When Pd in Fm-3m (+0.75% biaxial strain in the (001) plane) is calculated with EAM (force field), the cell volume per atom is 15 A^3/atom. Experiment gives unstrained Pd (Fm-3m) a volume of 14.71 Å³/atom (diffraction). When 2H-tin disulfide in P-3m1, trigonal (biaxially strained by -0.5% in the (0001) plane) is calculated with DFT (LDA), the conduction-band effective mass is 0.33 m_e. We ran DFT (PBEsol) on RuPd in P4/mmm, tetragonal (remark: doubtful: the cell and its end members may not have kept one structure) and found that its enthalpy of mixing ΔH$_{mix}$ with respect to pure Fm-3m palladium and Fm-3m ruthenium is 202.4 meV atom⁻¹. When B$_{2}$AsSb in R3m, rhombohedral (uniaxial strain ∥ [0001]: +1.5%, transverse dimensions constant) is calculated with HSE06@PBE, the computed E$_{g}$ (direct) is 2.195 eV. We ran PET-OMat-S (machine-learned potential) on AuAg$_{2}$Pd in P-6m2, hexagonal and found that its c$_{44}$ is 25.58 GPa, its ν$_{VRH}$ is 0.376, its polycrystalline longitudinal sound velocity is 3.541 km/s, its isotropic aggregate V$_{S}$ is 1.579 km/s and its θ$_{D}$ from elastic constants is 205.7 K. We ran Stillinger-Weber (force field) on wurtzite zinc sulfide and found that its lowest zone-center optical phonon frequency (negative if imaginary) is 84.92 cm⁻¹. We ran DFT (r2SCAN) on Ti in P6/mmm (-0.5% biaxial strain in the (0001) plane) (remark: without LO-TO splitting) and found that its top zone-centre optical mode is 236 cm⁻¹. We ran DFT (PBEsol) on β-BaZn$_{2}$P$_{2}$ and found that its a-axis lattice constant is 3.965 Å, its cell parameter along the c axis is 12.98 Å, its density ρ is 5.369 g cm⁻³ and its mean nearest-neighbor separation is 2.631 Å. Measurements on it find a = 4.019, c = 13.228 Å (diffraction). We ran DFT (LDA) on cubic indium phosphide in F-43m, cubic and found that its conduction-band effective mass is 0.03 m_e. When InP (F-43m) is measured, the electron mass is 0.077 m_e (conductivity). When beta-tin (external pressure of 1 GPa) is calculated with DFT (LDA), the DOS within ~0.2 eV of E$_{F}$ is 0.452 states/eV per atom, the average band velocity magnitude at E$_{F}$ is 13.23 10⁵ m/s, the Drude plasma energy ħω_p averaged over directions is 9.332 eV, the ħω_p,ab is 9.617 eV, the intraband plasma frequency ω$_{p}$ (E ∥ c) is 8.736 eV and the product of resistivity and electron mean free path, averaged over directions is 8.160 10⁻¹⁶ Ω m². We ran DFT (PBEsol) on Zr$_{2}$CN in R3m, rhombohedral and found that its formation enthalpy is -0.9 eV/atom. We ran DFT (PBEsol) on TaVMoC$_{2}$ in R3m, rhombohedral and found that its cell volume per atom is 11 A^3/atom. We ran RPBE on alpha-lanthanum dicarbide (uniaxial strain ∥ [110]: +2%, transverse dimensions constant) and found that its DOS within ~0.2 eV of E$_{F}$ is 0.348 states/eV per atom and its average band velocity magnitude at E$_{F}$ is 6.927 10⁵ m/s. We ran DFT (PBE) on B$_{2}$NAs in P-4m2, tetragonal (+3% [110] uniaxial strain) and found that its cell volume per atom is 10 A^3/atom. When Lu in P63/mmc is calculated with revPBE, the cell volume per atom is 30 A^3/atom. Measurements on it find a volume of 29.50 Å³/atom (diffraction). We ran PET-OMAD-S (machine-learned potential) on NbTaC2 in P4/nmm and found that its lowest zone-center optical phonon frequency (negative if imaginary) is 102.0 cm⁻¹. When rhombohedral Sb in R-3m (at 2 GPa) is calculated with DFT (PBEsol) (remark: without LO-TO splitting), the top zone-centre optical mode is 131 cm⁻¹. Measurements on Sb (R-3m) find a highest zone-centre phonon of 150 cm⁻¹ (at room temperature, by Raman spectroscopy, on crystalline antimony of 99.999% purity). We ran PET-OMat-S (machine-learned potential) on calcite calcium carbonate in R-3c, rhombohedral and found that its average lattice thermal conductivity at 300 K is 4.319 W m⁻¹ K⁻¹, its 300 K lattice thermal conductivity (LTC) transverse to the c axis is 4.330 W m⁻¹ K⁻¹, its c-axis lattice thermal conductivity at 300 K is 4.298 W m⁻¹ K⁻¹ and its average lattice thermal conductivity of the isotopically pure crystal at 300 K is 4.345 W m⁻¹ K⁻¹. Experiment gives it a thermal conductivity of 3.57 W/(m K) (calcite, polycrystal, 298 K), a thermal conductivity of 4.5 W/(m K) (calcite, in the basal plane, 300 K) and a thermal conductivity of 5.5 W/(m K) (calcite, along c, 273 K). We ran DFT (r2SCAN) on face-centered cubic zirconium and found that its bulk resistivity at room temperature is 35 micro-ohm cm. Experimentally, Zr (hcp, P63/mmc) has a resistivity of 40 μΩ cm (293 K). We ran PET-MAD-S 1.6 (machine-learned potential) on AlMo$_{3}$ in P4/mmm, tetragonal and found that its cell volume per atom is 15 A^3/atom. We ran DFT (PBE) on InB$_{3}$N$_{4}$ in P-43m, cubic (biaxially strained by -0.75% in the (001) plane) (remark: doubtful) and found that its reciprocal of the direction-averaged inverse hole effective mass is 0.997 m_e. We ran DFT (PBEsol) on GaAl2P2As in P3m1 (+3% biaxial strain in the (0001) plane) and found that its computed E$_{g}$ (direct) is 0.978 eV. When TiAl3-type TaGa$_{3}$ is calculated with vdW-DF, the cell volume per atom is 17 A^3/atom. Experiment gives it a volume of 16.05 Å³/atom (diffraction). When HgMg$_{2}$S$_{3}$ in P3m1, trigonal is calculated with DFT (LDA), the conduction-band effective mass is 0.15 m_e.